Calculated properties

PBE predicts that a film with its surfaces parallel to the (111) planes of Ru (roughly 11 angstroms thick) has a density of states N(E) averaged over approximately EF ± 0.2 eV of 1.274 states/eV per atom.
r2SCAN+rVV10 gives a sheet of HfZr2TiSe8 in P2/m (2 layers) a calculated band gap Eg of 0.4 eV.
PBEsol gives a neutral silicon monovacancy (VSi) (next to 3 N and 1 O) in BaSi6N8O in Imm2 (cell size N_atoms = 32) (remark: doubtful: two programs disagree under PBEsol) a largest local spin magnetic moment μ_spin of 0.571 μ_B.
GW (G0W0 from PBEsol) predicts that ordered Al0.5In0.5Se in P1 has a calculated band gap Eg of 2.2 eV.
PET-MAD-S 1.6+D3(BJ) (machine-learned potential) gives a neutral sulfur antisite on the platinum site (SPt) in SnPtS4 in P2/m (-2.25% biaxial strain in the (001) plane ({10-10} of the parent hexagonal lattice), 24-atom supercell, relative to the pure elements) a ΔEf of 2.6 eV.
PBEsol predicts that a neutral molybdenum monovacancy (VMo) in MoB2 in P6_3/mmc (cell size N_atoms = 48) has a density of states N(E) averaged over approximately EF ± 0.4 eV of 0.278 states/eV per atom.
r2SCAN predicts that Cu3AgO2 in R-3m has an effective mass of electrons of 1.17 m_e.
r2SCAN gives CSiO4 in C222_1 an effective mass of electrons of 0.55 m_e.
LDA predicts that an ordered In0.5Al0.5Sb(11-20) slab in R3m (4.4 Å thick film) has a specific surface energy of 0.5 J m⁻².
PBEsol predicts that a TiMoGeSi3(100) slab in C2 (6.2 Å thick film) has a calculated band gap Eg of 0.0 eV.
PW91 gives a sulfur-on-phosphorus substitution (SP) (site 2 of 3) in ordered NbAs0.25P0.75 in Cc (site fraction 1/12) (remark: doubtful: it includes the strain energy of another functional's geometry) a substitution energy of -0.4 eV.
PBEsol gives a sulfur-on-phosphorus substitution (SP) in In6P3SbAs2 in P31m (site fraction 1/9) a cell length a of 7.447 angstrom, a c lattice constant of 6.988 angstrom, an average distance from the impurity site to the 4 nearest atoms of 2.673 angstrom and a volumetric strain based on volume per atom of 0.735 %.
HSE06+D3(BJ) gives an ordered Zr0.5Ti0.5O2(100) slab in Pmn2_1 (5.8 Å thick film) a calculated band gap Eg of 5.8 eV. As measured, bulk Zr0.5Ti0.5O2 (alloy, Pbcn) has a band gap of 3.65 eV (diffuse reflectance at room temperature).
RPBE gives a neutral selenium monovacancy (VSe) (next to 3 Bi) in a sheet of Bi3SbSe3Te3 (cell size N_atoms = 20) an electron affinity of 4.3 eV.
PBEsol predicts that a LiAgTa2Te6(010) slab in C2/m (7.3 Å thick film) has a specific surface energy of 0.7 J m⁻².
r2SCAN gives HfScW2VMo in Cm a density of states N(E) averaged over approximately EF ± 0.4 eV of 1.140 states/eV per atom and an alloy formation enthalpy from the Imm2 parent compounds HfScW2Mo2 and HfScW2V2 of -19.02 meV/atom.
PBEsol predicts that a film with its surfaces parallel to the (110) planes of MnCoPtNi (approximately 8 Å thick, indexed in the ordered unit cell, with Cu on the outermost Mn sites) has a density of states N(E) averaged over approximately EF ± 0.2 eV of 1.121 states/eV per atom, a spin polarization near the Fermi level of -50.94 % and a largest local spin magnetic moment μ_spin of 3.131 μ_B.
r2SCAN+D3(BJ) gives Hf2ZrSTe4Se in Cm a density of states N(E) averaged over approximately EF ± 0.4 eV of 0.172 states/eV per atom and an alloy formation enthalpy from the Cm parent compounds Hf2ZrSSe5 and Hf2ZrSTe5 of 3.408 meV/atom.
r2SCAN predicts that the (010) surface of lautite (CuAsS) in Pnma (5.6 Å film) has an electron affinity of 3.9 eV.
LDA gives the (010) surface of CrTaN2 in Cm (6.2 Å film) (remark: not the ground state) a total magnetic moment per atom of 0.2 μB/atom.
PET-OMat-S+D3(BJ) (machine-learned potential) gives ordered InSe0.5S0.5 in P6_3mc an incompressibility of 32 GPa.
r2SCAN predicts that Ge substituting for Bi in In2Al2P3Bi in Pm (1 in 4) has a cell length a of 5.951 angstrom, a b lattice parameter of 4.075 angstrom, a c lattice constant of 8.287 angstrom, an average distance from the impurity site to the 4 nearest atoms of 2.507 angstrom and a volumetric strain based on volume per atom of -1.929 %.
PBE gives a HfZr2CN2(010) slab in Imm2 (6.9 Å thick film) a calculated band gap Eg of 0.0 eV.
PBE+D3(BJ) gives the (11-20) surface of BaSrZnAs2 in P3m1 (8.7 Å film) (remark: doubtful: it includes the strain energy of another functional's geometry) a specific surface energy of 0.5 J m⁻².